First-principles data

At the HSE06 level, TiSi2C3 in P3m1 shows a calculated direct band gap of 2.063 eV.
According to SevenNet-0 (machine-learned potential), Sr2CaLaNi8 in R3m has a polycrystalline shear modulus in the Voigt-Reuss-Hill approximation of 23.85 GPa, a Hill-averaged Young's modulus of 65.68 GPa, an elastic modulus C11 of 126.1 GPa, an elastic modulus C12 of 72.60 GPa, an elastic modulus C13 of 67.68 GPa and an elastic modulus C33 of 133.8 GPa.
According to PBEsol, an In-for-Ge substitution (site 1 of 2) in LaGe2TaO8 in I-4 (1-in-4 replacement) has a M_tot per cell of 1 Bohr magnetons and a largest local magnetic moment (spin contribution) of 0.459 Bohr magnetons.
According to r²SCAN+rVV10, Fe substituting for Bi in Cu2InBi2Se2O4 in I4/mmm (1 in 8) has an electronic density of states near the Fermi level (within about 0.4 eV) of 0.229 states/eV per atom, a spin polarisation near the Fermi level of -1.96 %, a M_tot per cell of 3.041 Bohr magnetons and a largest local magnetic moment (spin contribution) of 2.607 Bohr magnetons.
At the HSE06 level, the (100) surface plane of Sr-Zn-In-Ga compound SrZn2InGa in Imm2 (d_slab = 8.7 Å) shows an electronic density of states near the Fermi level (within about 0.2 eV) of 0.345 states/eV per atom.
At the LDA+U level, the (110) surface of CmO2 in Fm-3m (9.5 Å film) shows a net magnetization of 2.00 μ_B/atom.
Experiment gives YVO4 (I41/amd) an optical gap of 3.78 eV (at an unstated temperature, by optical absorption, on a single crystal). According to PBEsol, Cu substituting for V in scheelite-type YVO4 in I41/a (1 in 4) has a calculated widest band gap in the vicinity of the Fermi level of 1.560 eV and a calculated energy of the lowest unoccupied state relative to the highest occupied state of 0.000 eV.
At the r²SCAN level, a Pt-for-Li substitution in layered lithium niobite (1-in-8 replacement) shows an average bond length at the dopant site (6 nearest neighbors) of 2.499 Å and a ΔV/V (per-atom volumes) of 12.66 %.
According to SevenNet-l3i5 (machine-learned potential), ordered Cs1.5Na1.5As in R-3m has a ΔHf of -0.31 eV atom⁻¹.
According to LAK, a Pb-for-In substitution (site 1 of 5) in GaIn5P4Sb2 in Pm (1-in-10 replacement) (remark: doubtful: it includes the strain energy of another functional's geometry) has a ΔE_sub of 1.61 eV.
At the HSEsol level, Sc2Y2CSb2 in I4/mmm shows a calculated VBM–CBM gap of 0.00 eV.
According to HSE06, the (100) surface plane of Au-In-Sn compound Au3In4Sn2 in I-4m2 (d_slab = 9.3 Å) (remark: doubtful: it includes the strain energy of another functional's geometry) has a surface energy per unit area of 0.57 J m⁻².
According to PBEsol, the (010) surface plane of Y-Cu-In compound Y4CuIn in P21/m (d_slab = 10.4 Å) has a vacuum work function of 2.72 eV.
At the HSE06 level, cesium tetrabromothallate in P212121 (remark: doubtful) shows a calculated widest band gap in the vicinity of the Fermi level of 3.280 eV.
At the PBEsol level, Pb substituting for Sb (next to 2 S) in Sb4S3Te3 in P1 (1 in 12) shows a calculated widest band gap in the vicinity of the Fermi level of 0.476 eV and a calculated energy of the lowest unoccupied state relative to the highest occupied state of 0.000 eV.
According to PBEsol, a N-for-C substitution in V4C2PS in P-6m2 (1-in-8 replacement) has an electronic density of states near the Fermi level (within about 0.4 eV) of 0.623 states/eV per atom.
According to MACE-MPA-0 (machine-learned potential), the Ca-Sc-Mg-Cu compound CaScMg4Cu4 in P-1 (remark: doubtful: the cell and its end members may not have kept one structure) has an enthalpy of mixing ΔH_mix from the C2/m end members CaMg2Cu2 and ScMg2Cu2 of 38.98 meV per atom.
At the rev-vdW-DF2 level, the Cs-K-Li-Bi compound Cs3K2LiBi2 in R-3m shows an elastic modulus C44 of 3.75 GPa, a Poisson's ratio (Voigt–Reuss–Hill average) of 0.260, a polycrystalline longitudinal sound velocity of 2.138 km/s, a S-wave velocity of the polycrystalline material of 1.217 km/s and a Debye temperature from elastic constants of 113.4 K.
According to LDA, the (010) surface plane of Mg-Y-Au compound Mg2YAu in Cmcm (d_slab = 15.2 Å) has an electronic density of states near the Fermi level (within about 0.2 eV) of 0.631 states/eV per atom.
At the N12 level, the (110) surface plane of Ti-Pd compound Ti5Pd3 in P4/mmm (d_slab = 6.1 Å) shows a vacuum work function of 3.67 eV.
At the r²SCAN level, the (110) surface plane of Sc-Rh-Ga compound Sc5RhGa4 in P4/mmm (d_slab = 9.3 Å) shows a calculated VBM–CBM gap of 0.00 eV.
According to PBEsol, a (100)-oriented Ti2Sr2AsSbOF2 surface in I4mm (d_slab = 4.0 Å) (remark: doubtful: the gap is so narrow that the bands may be crossed or inverted) has a calculated direct band gap of 0.105 eV.
At the r²SCAN level, a neutral As-on-Cu antisite (5-fold site) in Ba2AgCu3As4 in P-4m2 (30-atom cell) shows an electronic density of states near the Fermi level (within about 0.4 eV) of 0.326 states/eV per atom.
According to HSEsol, the (111) surface plane of Ca-Rh compound Ca2Rh in Fm-3m (d_slab = 11.8 Å) has a vacuum work function of 2.65 eV.
At the HSE06 level, the (10-10) surface plane of La-Cu-Ga compound LaCuGa in P-62m (d_slab = 6.1 Å) shows an electronic density of states near the Fermi level (within about 0.2 eV) of 0.663 states/eV per atom.
At the r²SCAN level, W substituting for Pu in PuNi2Si2 in I4/mmm (1 in 8) shows an electronic density of states near the Fermi level (within about 0.4 eV) of 0.875 states/eV per atom, a spin polarisation near the Fermi level of -0.61 %, a M_tot per cell of 7.116 Bohr magnetons and a largest local magnetic moment (spin contribution) of 4.918 Bohr magnetons.
According to LDA, the Sr-Ag-Cu compound SrAgCu2 in R3m (remark: doubtful: it includes the strain energy of another functional's geometry) has a ΔHf of 0.01 eV atom⁻¹.
According to HISS, the (11-20) surface plane of Co-Ni-Cu compound CoNiCu2 in R3m (d_slab = 3.7 Å) has a calculated VBM–CBM gap of 0.00 eV.
According to PBEsol, Y2Co3Ge in P63/mmc has an electronic density of states near the Fermi level (within about 0.4 eV) of 1.159 states/eV per atom.
At the MACE-MPA-0 (machine-learned potential) level, Ag6CuPt7 in Amm2 shows a volume per atom of 16.2 A^3/atom.
According to LDA+U, an atomically thin sheet of CuAsO2 in P-1 (number of layers: 2) has a hole effective mass (harmonic mean over directions) of 0.882 m_e.
At the rev-vdW-DF2 level, ZrSnS3Te in P3m1 shows an electronic density of states near the Fermi level (within about 0.4 eV) of 0.163 states/eV per atom.